When a neutral C vacancy in zinc blende SnC (32-atom cell) is calculated with PBE (remark: doubtful: the moment doesn't fit the electron count, so bands are partly filled on this k-mesh), the total spin moment per cell is 0.666 Bohr magnetons and the maximum local spin moment is 0.048 Bohr magnetons.

When ZnSnO2 (space group Cm) is calculated with LDA, the electron effective mass is 0.21 m_e.

When a neutral O interstitial in rutile GeO2 (space group P42/mnm) (48-atom cell) is calculated with PBE, the calculated maximum gap around the Fermi energy is 1.923 eV and the calculated gap between the highest occupied and lowest unoccupied levels is 1.923 eV. In the lab, undoped GeO2 (rutile, P42/mnm) shows a band gap of 4.68 eV (10 K, optical absorption).

When Ba3CdFe2O6 (space group C2/m) is calculated with vdW-DF-cx, the calculated band gap is 0.00 eV.

We ran RPBE on a rock salt HfN(001) slab (space group Fm-3m) (13.6 Å film) (remark: doubtful: it includes the strain energy of another functional's geometry) and found that its surface energy is 1.34 J/m2.

When a Mg3ZnCd2Te6(010) slab (space group Cm) (6.8 Å film) is calculated with HSE06@PBE, the CBM depth below vacuum is 3.25 eV.

We ran PBE on a face-centered cubic Cu(111) slab (4.2 Å film) and found that its WF is 4.70 eV. When it is measured, the work function is 4.94 eV (fcc, (111) face, photoemission spectral width with He I).

When a neutral N vacancy in WC-type NbN (36-atom cell, Nb-rich) is calculated with r²SCAN+rVV10 (remark: doubtful: it includes the strain energy of another functional's geometry), the E_f is 2.13 eV.